| formula | space group | case | method | volume per atom [Å³/atom] | experimental value |
|---|---|---|---|---|---|
| T′-phase La2CuO4 | - | - | PET-OMat-S (machine-learned potential) | 14.6 | La2CuO4 (Cmce): volume 13.58 Å³/atom (diffraction) |
| CoZnO2 | P3m1 | -2.4% biaxial strain in the (0001) plane | PBEsol | 11.2 | - |
| HfZrTi2O8 | Pm | +1.5% [010] uniaxial strain | PET-OMat-S (machine-learned potential) | 19.1 | - |
| In2PAs | P3m1 | (0001) biaxial strain, ε = +2% | r2SCAN | 27.9 | - |
| zinc-blende ZnS | F-43m | - | LDA | 18.7 | volume 19.09 Å³/atom (diffraction) |
| V2InC | P63/mmc | - | PET-OMat-S (machine-learned potential) | 13.5 | - |
| Zr2PtNiSn2 | R3m | - | PBE | 20.7 | - |
| TiTa2NbO8 | Pmmm | - | PET-OMat-S (machine-learned potential) | 11.9 | - |
| Na2CuInP2 | P-4m2 | - | MS2 | 19.5 | - |
| SnPbGe2 | R3m | +1% [0001] uniaxial strain | PBE | 31.7 | - |
| Mn6AlGaC2 | Fm-3m | - | CHGNet 0.3.0 (machine-learned potential) | 11.0 | - |
| kesterite Cu2ZnSnSe4 | - | - | PBE+D3(BJ) | 23.7 | Cu2ZnSnSe4 (I-42m): volume 22.93 Å³/atom (diffraction) |